When MgSiO3 (R-3) is measured, the volume is 8.75 Å³/atom (diffraction). vdW-DF-cx predicts that ilmenite-type magnesium metasilicate has a volume of 8.9 Å³ per atom. B3LYP predicts that full-Heusler Ru2MnGe (remark: in its own antiferromagnetic order) has a net moment of 0.00 μB per atom. r2SCAN+rVV10 predicts that OsGe2 in C2/m has a lattice constant a of 8.975 Å, a lattice constant b of 3.100 Å, a lattice constant c of 7.689 Å and a cell angle β of 119.19 degrees. rVV10 predicts that tetragonal Pb4Ga4GeS12 in P-42_1c, tetragonal has an energy of formation of -0.64 eV per atom.